Formula; Space group; System; Method; Remark; Result; lab value
fcc Au(001) surface; -; slab thickness = 8.3 Å; r2SCAN; doubtful: it includes the strain energy of another functional's geometry; surface energy 1.06 J/m²; Au (Fm-3m): mean surface energy = 1.39 J/m² (at melting point)
monoclinic ordered MnSi0.5Ge0.5(100) surface; P21; slab thickness = 13.8 Å; PBE; -; "mean distance to the nearest neighbour 2.357 Å; distance between the film's outermost nuclei 12.64 Å; shortest distance between two atoms 2.301 Å"; -
tetragonal Ge; P43212; substitutional phosphorus atom (P_Ge) (site 1 of 2), substitution level 1/24; PBE; doubtful; substitution energy 0.30 eV; -
Zr2CoP; P21/m; (010) surface, 7.3 Å film; PBE; -; "mean distance to the nearest neighbour 2.415 Å; distance between the film's outermost nuclei 5.604 Å; shortest distance between two atoms 2.286 Å"; -
orthorhombic LaNiAlSb(100) surface; Pmn21; slab thickness = 6.3 Å; PBE; -; work function 3.72 eV; -
3R-NbS2; R3m; 2D sheet, 3-layer slab; PBE+D3(BJ); doubtful: the result may have an error that comes from the set-up or the analysis; work function 6.11 eV; -
Na3As-type Na3Sb; -; -; MACE-MPA-0+D3(BJ) (machine-learned potential); -; volume 27.5 Å³ per atom; volume = 29.48 Å³/atom (diffraction)
NaH; I4/mmm; Cd substituting for Na, under +1% of biaxial strain in the (001) plane, 1 in 16; PBE; -; "calculated widest gap near the Fermi level 2.123 eV; calculated gap between filled and empty levels 0.000 eV"; -
orthorhombic VMo3(010) surface; Cmmm; slab thickness = 8.8 Å; PET-OMAD-S (machine-learned potential); -; surface energy 2.93 J/m²; -
Sb4SSe2Te3; Cm; -; PET-MAD-S 1.6+D3(BJ) (machine-learned potential); without LO-TO splitting; highest zone-center phonon frequency 191 cm⁻¹; -
orthorhombic Pt2GaSb(100) surface; Pmn21; slab thickness = 7.6 Å; WC; doubtful: it includes the strain energy of another functional's geometry; surface energy 1.29 J/m²; -
hexagonal BiPd; P63/mmc; -; PBE; -; formation energy -0.25 eV per atom; -
trigonal ordered InP0.5As0.5(11-20) surface; P3m1; slab thickness = 8.4 Å; PBE; doubtful: it includes the strain energy of another functional's geometry; surface energy 0.43 J/m²; -
alpha-cristobalite SiO2; -; neutral hydrogen at an interstitial site (H_i), 24-atom host supercell; PBEsol; -; largest shift of a host atom 0.045 Å; -
trigonal ordered Cd0.5Zn0.5S0.75Te0.25(11-20) surface; P3m1; slab thickness = 8.1 Å; PBEsol; -; "mean distance to the nearest neighbour 2.379 Å; distance between the film's outermost nuclei 7.509 Å; shortest distance between two atoms 2.241 Å"; -
Nb2Mo3; C2/m; (100) surface, 6.5 Å film; r2SCAN; -; work function 4.00 eV; -